DFT results

crystal, theory, volume [Å³ per atom], experiment
monoclinic samarium(III) phosphate, PBEsol, 11.8, volume = 11.85 Å³/atom (diffraction)
scheelite-type barium tungsten oxide, HSE06, 17.0, -